DFT results

Crystal & Symmetry & Case & experimental value & Theory & Remark & Result \\
\hline
Nb5Se4 & I4/m & W-for-Nb substitution (12-fold site), substitution level 1/15 & - & r²SCAN & doubtful: the average over energy may be far from the value at the Fermi level itself, and can even change the other way & density of states within about 0.4 eV of the Fermi energy 0.534 states/eV per atom \\
Sr2Au4SnGe3 & P-4m2 & - & - & r2SCAN+SOC & - & density of states within about 0.4 eV of the Fermi energy 0.370 states/eV per atom \\
Ir2RhGa4 & I4/mmm & Co-for-Rh substitution, substitution level 1/4 & - & r²SCAN & - & density of states within about 0.4 eV of the Fermi energy 0.410 states/eV per atom \\
Hf3AlN & Cmcm & Cd-for-Hf substitution (14-fold site), substitution level 1/18 & - & HSE06 & - & density of states within about 0.4 eV of the Fermi energy 0.390 states/eV per atom \\
VRh3 & Pm-3m & Au substituting for Rh, 1 in 24 & - & rev-vdW-DF2 & - & density of states within about 0.4 eV of the Fermi energy 0.805 states/eV per atom \\
La8Ge5Te & I-4 & Pb substituting for Ge (site 1 of 2), 1 in 10 & - & GGA-PBEsol & - & density of states within about 0.4 eV of the Fermi energy 0.717 states/eV per atom \\
Ca4MgAg & P4/mmm & In-for-Mg substitution, 25% In substitution & - & r²SCAN & - & density of states within about 0.4 eV of the Fermi energy 0.785 states/eV per atom \\
WSi5C5N & P1 & pair arrangement: intermediate & - & r2SCAN-L & - & density of states within about 0.4 eV of the Fermi energy 0.425 states/eV per atom \\
scandium digermanide (ScGe2) & C2/c & neutral Ge vacancy (site 1 of 3), 48-atom host supercell & - & r²SCAN & - & density of states within about 0.4 eV of the Fermi energy 0.413 states/eV per atom \\
B8 aluminium phosphide & - & O-for-P substitution, substitution level 1/24 & - & r²SCAN & doubtful & density of states within about 0.4 eV of the Fermi energy 0.106 states/eV per atom \\
La4Ag3Cu & P4/mmm & - & - & EV93 & - & density of states within about 0.4 eV of the Fermi energy 1.114 states/eV per atom \\
Sr9In3O2 & P-3m1 & Ba substituting for Sr (12-fold site), 1 in 18 & - & HISS & - & density of states within about 0.4 eV of the Fermi energy 0.651 states/eV per atom \\
Ba2YFe3O8 & P4/mmm & - & ordered moment = 3.49 μB (for Fe, 295 K, neutron powder diffraction) & TM & not the ground state & density of states within about 0.4 eV of the Fermi energy 0.329 states/eV per atom; electron spin polarization in an energy window around EF -40.63 %; maximum site-projected spin moment 3.760 μB \\
PtAuGa2 & P-3m1 & - & - & r2SCAN+SOC & - & density of states within about 0.4 eV of the Fermi energy 0.338 states/eV per atom \\
Nb3Si2 & P4/mbm & Fe-for-Nb substitution (4-fold site), 8.33% Fe substitution & - & HSE06 & - & density of states within about 0.4 eV of the Fermi energy 0.364 states/eV per atom; electron spin polarization in an energy window around EF -16.63 %; M_tot per cell 3.143 μB; maximum site-projected spin moment 3.317 μB \\
Si3C & P-3m1 & neutral Si vacancy (next to 4 Si), 32-atom host supercell & - & HSE06 & - & density of states within about 0.4 eV of the Fermi energy 0.133 states/eV per atom \\